Calculated properties

1. cadmium mercury sulfide (Cd2HgS3) (space group P3m1), neutral V_S (site 1 of 6), relative to the pure elements, supercell of 36 atoms: PET-OMat-S (machine-learned potential) defect formation enthalpy ΔHf 1.11 eV
2. Cs2PtF6 (space group Fm-3m): PBEsol lattice constant a 8.969 angstrom; vs experiment: a = 9.055 Å (X-ray powder diffraction)
3. titanium iridium oxide (TiIrO4) (space group I-4m2): SevenNet-l3i5 (machine-learned potential) (remark: without LO-TO splitting) highest optical phonon frequency at Γ 618 cm-1
4. GaAlNP (space group R3m): PBE lattice constant a 3.474 angstrom, unit-cell parameter c 17.98 angstrom
5. BiSbSTe2 (space group R3m), sheet, 1 layer: PBE+D3(BJ) theoretical band gap 0.92 eV
6. yttrium scandium aluminum nitride (YSc2AlN4) (space group P2): HSEsol theoretical widest band gap in the vicinity of the Fermi level 1.663 eV, theoretical HOMO-LUMO energy gap ΔEHL 1.663 eV
7. In3NAs2 (space group P3m1), S substituting for N, 1 in 4: r²SCAN (remark: doubtful) substitutional energy -2.87 eV
8. ordered Mg0.5Cd0.5S (space group P4/mmm): PET-OMat-S (machine-learned potential) average volume per atom 19.5 Å³ per atom
9. hafnium zirconium sulfide (Hf2ZrS6) (space group C2/m): LDA mh* (harmonic average over directions) 0.550 m₀
10. BiVN2F2 (space group Cmmm), (010) surface plane, 11.3 Å slab: PBE avg. NN distance rNN 2.000 angstrom, distance between the top and bottom atomic planes of the slab 9.821 angstrom, shortest interatomic distance d_min 1.837 angstrom
11. LiSn intermetallic (space group P2/m), (110) surface plane, 8.1 Å slab: PBE theoretical band gap 0.00 eV; vs experiment: bulk LiSn (P2/m): band gap = 0 eV (metallic, no gap)
12. In2Al3AsSb4 (space group R3m), (11-20) surface plane, 6.7 Å slab: PBE+D3(BJ) (remark: doubtful: it includes the strain energy of another functional's geometry) E_surf 0.62 J/m2